Simulation summary

- anatase titanium(IV) oxide in No. 141: SOGGA mean atomic volume 11.3 Å^3/atom; vs measured: volume 12.01 Å³/atom (diffraction)
- Mg2Te3Zn in No. 193: PBEsol mean atomic volume 27.1 Å^3/atom
- SrMg2N2 in P-3m1: PBEsol mean atomic volume 14.2 Å^3/atom
- AlGaSSe in No. 156, (0001) biaxial strain, ε = -3%: r2SCAN+D3(BJ) mean atomic volume 22.1 Å^3/atom
- AsBNb2 in No. 194: LDA mean atomic volume 14.3 Å^3/atom
- AuHfZn in No. 187: PET-OMat-S (machine-learned potential) mean atomic volume 17.8 Å^3/atom
- Al2SeSi in No. 122: r2SCAN mean atomic volume 23.4 Å^3/atom
- CaGa2PdPt in No. 119: PBEsol mean atomic volume 18.2 Å^3/atom
- CN2V6 in No. 162: r2SCAN+SOC mean atomic volume 10.5 Å^3/atom
- copper monoxide (CuO) in No. 62: HSE06+D3(BJ) mean atomic volume 9.7 Å^3/atom; vs measured: CuO (C2/c): volume 10.13 Å³/atom (diffraction)
- AgBGeO4 in No. 82: MS-PBEl mean atomic volume 12.2 Å^3/atom
- AuAl3P4 in P3m1: WC mean atomic volume 20.6 Å^3/atom
- Cl6FrRu in No. 148: r2SCAN (remark: not the ground state) mean atomic volume 29.6 Å^3/atom
- As4SiSnZn2 in No. 82: PBEsol mean atomic volume 23.1 Å^3/atom
- GaAlSSe2 in Cc, -1.5% biaxial strain in the (001) plane: PBE0-1/3 mean atomic volume 23.6 Å^3/atom
- Cu2Ge4Sb5As in Cm: r2SCAN mean atomic volume 26.7 Å^3/atom
- Hf2TaN3 in Immm: HSE06 mean atomic volume 11.2 Å^3/atom
- Au3BGa2 in No. 25: HISS+SOC mean atomic volume 15.9 Å^3/atom
- N2SeTh2 in No. 164: PET-OMat-S (machine-learned potential) mean atomic volume 20.4 Å^3/atom
- Al3MoRh2 in No. 123: LDA mean atomic volume 13.5 Å^3/atom
- TiV3 in P4/mmm: LDA mean atomic volume 13.3 Å^3/atom
- ZrIn6 in Fm-3m: r2SCAN mean atomic volume 25.2 Å^3/atom
- chalcopyrite silver gallium diselenide: r2SCAN+D3(BJ) mean atomic volume 24.4 Å^3/atom; vs measured: volume 24.42 Å³/atom (diffraction)
- Mg2CdHgZn2Te6 in P2, +2.4% biaxial strain in the (001) plane: PET-OMat-S (machine-learned potential) mean atomic volume 30.6 Å^3/atom
- CsF5K4 in No. 12: PBEsol mean atomic volume 20.2 Å^3/atom
- oxygen (O) in No. 136, at 1.5 GPa: LDA mean atomic volume 13.0 Å^3/atom
- GaH5Rb2 in No. 107: PBEsol mean atomic volume 17.4 Å^3/atom
- InSb6ScY4 in No. 8: PBEsol mean atomic volume 34.4 Å^3/atom
- AlBGa2N4 in No. 111, (001) biaxial strain, ε = -0.75%: PBEsol+D3 mean atomic volume 9.6 Å^3/atom
- Zr2Bi in I4/mmm: HSE06 mean atomic volume 23.5 Å^3/atom
- hcp elemental gallium in No. 194: PBEsol mean atomic volume 17.8 Å^3/atom; vs measured: Ga (Cmcm): volume 18.68 Å³/atom (257 K, diffraction)
- NbSeS in Pm: rVV10 mean atomic volume 21.6 Å^3/atom